Computed values

1. indium(III) antimonide (#141): r²SCAN mean atomic volume 27.2 Å^3/atom [experiment: InSb (F-43m): volume = 33.85 Å³/atom (diffraction)]
2. SrCa3S4 (R-3m): DD-RSH-CAM calculated minimum direct band gap 4.971 eV
3. BaAgAl₆ (#123): r2SCAN-L mean density of states in a window of roughly ±0.2 eV centred on E_F 0.288 states/eV per atom
4. PbMn2I6 (C2/m): HSE total magnetic moment per atom 1.11 Bohr magnetons per atom